Calculated properties

Experiment gives BP (F-43m) a formation enthalpy of -115 kJ/mol, or -0.598 eV per atom (give or take 0.024, from β-rhombohedral boron and white phosphorus, at 298 K, by fluorine combustion calorimetry). According to r²SCAN, cubic BP (remark: doubtful: it includes the strain energy of another functional's geometry) has an energy of formation of -0.48 eV/atom.
At the GGA-PBEsol level, a (1 1 0)-oriented surface of B19 Mg0.5Cd0.5 (6.9 Å film) shows a work function of 3.92 eV.
According to HSE06@PBE, a neutral S vacancy in a sheet of Ga4Se3S (32-atom cell) has an electron affinity of 4.28 eV.
Experiment gives bulk HfSiO4 (amorphous) a band gap of 6.0 eV. At the GGA-PBE level, a (1 1 0)-oriented surface of HfSiO4 in #216 (5.8 Å film) shows a calculated band gap of 0.86 eV.
According to GGA-PBE, the (11-20) surface of RbYS2 in R-3m (8.2 Å film) has an electron affinity of 1.98 eV.
Experimentally, GaAlO3 (alloy, R-3c) has a band gap of 6.45 eV (film, XPS energy-loss onset). According to GGA-PBE, the (11-20) surface of GaAlO3 in R-3 (9.9 Å film) has a calculated smallest direct gap of 2.181 eV.
According to PBE+D3(BJ), HfZrTaSe6 in Cm has a density of states within about 0.2 eV of the Fermi level of 0.320 states/eV per atom.
According to DFT-LDA, a (0 0 1)-oriented surface of fcc Co (5.2 Å film) has a net moment of 1.72 μB/atom.
According to SCAN, a (11-20)-oriented surface of Ba2PCl in #166 (9.2 Å film) has a calculated band gap of 1.49 eV.
According to DFT-LDA, the point defect As_{Si} (next to 5 Si and 5 Ti) in ordered TiGe0.5Si1.5 in #5 (16.7% As) has a density of states within about 0.4 eV of the Fermi level of 0.331 states/eV per atom.
In experiments on bulk SnSe (orthorhombic GeSe-type, Pnma), the band gap is 0.92 eV. According to LAK, a (1 1 0)-oriented surface of rocksalt SnSe (18.9 Å film) has a calculated band gap of 0.00 eV.
Experiment gives Sb2Se3 (Pnma) a formation enthalpy of -128 kJ/mol (at 298.15 K, by direct synthesis calorimetry). According to PET-MAD-S 1.6+D3(BJ) (machine-learned potential), rhombohedral Sb2Se3 has an energy of formation of -0.29 eV/atom.